TiHf2NbO8 in Pmmm, no. 47 was studied in GGA-PBE (remark: doubtful: the run may have ended in a false, metastable or unconverged electronic or spin state), where its net magnetic moment equals 0.0 μB/atom.
a (11-20)-oriented GdZnSi surface in P-6m2, no. 187 (d_slab = 8.2 Å) was studied in GGA-PBEsol, where its net magnetic moment equals 2.4 μB/atom.
Within PW91, a (11-20)-oriented FeCoNi surface in P3m1, no. 156 (d_slab = 6.3 Å) is found to have a net magnetic moment of 1.8 μB/atom.
Within GGA-PBE, the (110) surface of MoNiSi in F-43m (5.9 Å film) is found to have a net magnetic moment of 0.0 μB/atom.
a (100)-oriented Co3NiCu2 surface in C2/m, no. 12 (d_slab = 8.3 Å) was studied in LDA, where its net magnetic moment equals 0.9 μB/atom.
Fe3Ni2 in C2/m was studied in LDA, where its net magnetic moment equals 1.8 μB/atom. As measured, Fe0.6Ni0.4 (alloy, Fm-3m) has a saturation moment per atom of 1.8 μB (experimental value quoted from Swartzendruber et al.).
Within r²SCAN, MnCoP in Pnma, no. 62 is found to have a net magnetic moment of 1.0 μB/atom. In experiments on MnCoP (Pnma), the saturation moment per atom is 1 μB (approximate).
Within GGA-PBEsol, MnFe2Ni9 in P-3m1, no. 164 is found to have a net magnetic moment of 1.2 μB/atom.
The (100) surface of Co3Ag in Pmmn (4.1 Å film) was studied in GGA-PBEsol, where its net magnetic moment equals 1.4 μB/atom.
A sheet of VPtSe2Te2 in Cm (1 layer) was studied in vdW-DF-cx, where its net magnetic moment equals 0.1 μB/atom.
Within r²SCAN, Hf6NbVN8 in P2/m is found to have a net magnetic moment of 0.1 μB/atom.
Na2CuF4 in P2_1/c, no. 14 was studied in revPBE, where its net magnetic moment equals 0.1 μB/atom.
Within GGA-PBE, Co4Ag5Sn3 in P3m1, no. 156 is found to have a net magnetic moment of 0.4 μB/atom.
Within r²SCAN, FePd2Ni4 in C2/m is found to have a net magnetic moment of 0.9 μB/atom.
Within LDA, the (100) surface of VNbO4 in P-421m (9.4 Å film) is found to have a net magnetic moment of 0.3 μB/atom.
Within GGA-PBEsol, a (100)-oriented Pd2Ni3 surface in C2/m, no. 12 (d_slab = 11.0 Å) is found to have a net magnetic moment of 0.6 μB/atom.
Within GGA-PBE, YCrO3 in Pnma (remark: not the ground state) is found to have a net magnetic moment of 0.6 μB/atom.
fcc Ni was studied in revPBE, where its net magnetic moment equals 0.7 μB/atom. Experiment gives Ni (Fm-3m) a saturation moment per atom of 0.606 μB (extrapolated to 0 K).
Within GGA-PBEsol, a (110)-oriented Fe2CoNi surface in Pmmm, no. 47 (d_slab = 8.2 Å) is found to have a net magnetic moment of 1.9 μB/atom.
Zr3VN4 in Cmmm, no. 65 was studied in GGA-PBEsol, where its net magnetic moment equals 0.1 μB/atom.
Within revPBE, the (10-10) surface of CoAl in R-3m (6.2 Å film) is found to have a net magnetic moment of 0.4 μB/atom.
A freestanding sheet of VAsBr in P3m1, no. 156 (1 layer thick) was studied in MS2, where its net magnetic moment equals 0.3 μB/atom.
TaTi2NbO8 in Pmmm, no. 47 was studied in GGA-PBEsol, where its net magnetic moment equals 0.1 μB/atom.
HfZr2VSe8 in C2/m, no. 12 was studied in LDA, where its net magnetic moment equals 0.1 μB/atom.
Within r²SCAN, a (110)-oriented CoCuAl surface in F-43m, no. 216 (d_slab = 5.8 Å) is found to have a net magnetic moment of 0.5 μB/atom.
A freestanding sheet of NiGa2S4 in P-3m1, no. 164 (2-layer slab) was studied in vdW-DF-cx (remark: doubtful: the smearing may have much effect on the result), where its net magnetic moment equals 0.2 μB/atom.
The (11-20) surface of NiAs-type CrTe in P63/mmc (6.1 Å film) was studied in HSE06, where its net magnetic moment equals 2.0 μB/atom.
a (001)-oriented cubic Mo4GaSe8 surface (d_slab = 15.2 Å) was studied in GGA-PBEsol, where its net magnetic moment equals 0.0 μB/atom.
The (10-10) surface of Hf2CrN3 in P-3m1 (5.5 Å film) was studied in RPBE, where its net magnetic moment equals 0.2 μB/atom.
Within GGA-PBE, a (0001)-oriented A-Gd2O3 surface (d_slab = 6.0 Å) is found to have a net magnetic moment of 2.8 μB/atom.
spinel CdCr2Se4 in Fd-3m, no. 227 was studied in LAK, where its net magnetic moment equals 0.9 μB/atom. As measured, CdCr2Se4 (Fd-3m) has a saturation moment per atom of 0.803 μB (spinel).
Within GGA-PBE, a (10-10)-oriented Co3Cu3Al2 surface in R-3m, no. 166 (d_slab = 4.7 Å) is found to have a net magnetic moment of 0.4 μB/atom.